DFT results

Within GGA-PBE, Cd4CBr4 (No. 139) is found to have a volume of 22.5 Å³ per atom.
Within PET-OMat-S (machine-learned potential), SrSi2Ge (No. 123) (under 0.5 GPa) is found to have a volume of 20.6 Å³ per atom.
Within GGA-PBE, ordered MgS0.6Te0.4 (No. 119) is found to have a volume of 27.1 Å³ per atom.
PtPb (P63/mmc) (+0.5% biaxial strain in the (10-10) plane) was studied in GGA-PBE, where its volume equals 23.1 Å³ per atom. As measured, unstrained PtPb (P63/mmc) has a volume of 21.49 Å³/atom (diffraction).
Ta2Nb2CN3 (P-6m2) (+0.8% biaxial strain in the (0001) plane) was studied in GGA-PBE, where its volume equals 11.2 Å³ per atom.
TaSiC2 (No. 186) (under 3 GPa) was studied in PET-OMat-S (machine-learned potential), where its volume equals 12.2 Å³ per atom.
SnS2 (No. 205) was studied in GGA-PBEsol, where its volume equals 20.8 Å³ per atom.
Within Tersoff (force field), 4H-Ge (No. 194) (ε_biax = -1% in the (0001) plane) is found to have a volume of 22.3 Å³ per atom. In experiments on unstrained Ge (Fd-3m), the volume is 22.63 Å³/atom (298 K, diffraction).
cubic SrTiO3 (Pm-3m) was studied in optB88-vdW, where its volume equals 12.2 Å³ per atom. In experiments on SrTiO3 (Pm-3m), the volume is 11.85 Å³/atom (diffraction).
Within PET-OMat-S (machine-learned potential), Au2GaAl3 (Pmmm) is found to have a volume of 19.4 Å³ per atom.
Within GGA-PBE, AuGa2 (No. 225) is found to have a volume of 19.9 Å³ per atom. Experiment gives it a volume of 18.57 Å³/atom (diffraction).
Ge5Si (Imm2) was studied in Tersoff (force field), where its volume equals 22.2 Å³ per atom.
Bi2O2Te (No. 139) was studied in GGA-PBEsol, where its volume equals 19.9 Å³ per atom.
Hf2ZrNbS8 (No. 164) was studied in PBE+D3(BJ), where its volume equals 20.7 Å³ per atom.
InN (No. 187) was studied in PBE+D3(BJ), where its volume equals 13.4 Å³ per atom. When InN (P63mc) is measured, the volume is 15.39 Å³/atom (diffraction).
ordered Mg0.5Zn0.5Te (No. 156) (ε_biax = -2.4% in the (0001) plane) was studied in GGA-PBEsol, where its volume equals 29.6 Å³ per atom.